Computed values

[rVV10] orthorhombic CI3F in Pnma, orthorhombic: theoretical bandgap = 1.49 eV
[ωB97X] AlB3N4 in Cm: theoretical bandgap = 8.99 eV
[PBEsol+DMFT] rhombohedral VBaCl6 in R-3, rhombohedral: theoretical bandgap = 0.00 eV
[DFT-HSE06] monoclinic La4H11F in Cm, monoclinic: theoretical bandgap = 1.77 eV
[TM] rhombohedral manganese disulfide in R-3m, rhombohedral, on the lattice of TiS2: theoretical bandgap = 0.38 eV [expt.: unstrained MnS2 (Pa-3): band gap 2.0 eV (approximate value quoted from Zhou et al.)]
[DFT-HSE06] cubic Rh7Ti in Fm-3m, cubic, +2% biaxial strain in the (110) plane, other dimensions held: theoretical bandgap = 0.00 eV
[DFT (LDA)] tetragonal MoMn5Si2 in P-4m2, tetragonal: theoretical bandgap = 0.00 eV
[Hartree-Fock] monoclinic RhRb3ClF5 in Cm, monoclinic: theoretical bandgap = 12.97 eV
[DFT-HSE06] ferroelectric LiTaO3 in R3c, +2% uniaxial strain along [1-100], other dimensions held: theoretical bandgap = 5.21 eV [expt.: unstrained LiTaO3 (R3c): band gap 4.7 eV]
[mTASK] Hf2PtNiGe2 in R3m, on the lattice of Ti2PtNiGe2: theoretical bandgap = 1.05 eV
[DFT-HSE06] orthorhombic Al2BAs3 in Imm2, orthorhombic, +2.25% shear strain between [001] and [100]: theoretical bandgap = 1.39 eV
[GW (G0W0@r2SCAN)] Rb2TeO2F4 in I4/m, -2.25% uniaxial strain along [100], other dimensions held: theoretical bandgap = 7.48 eV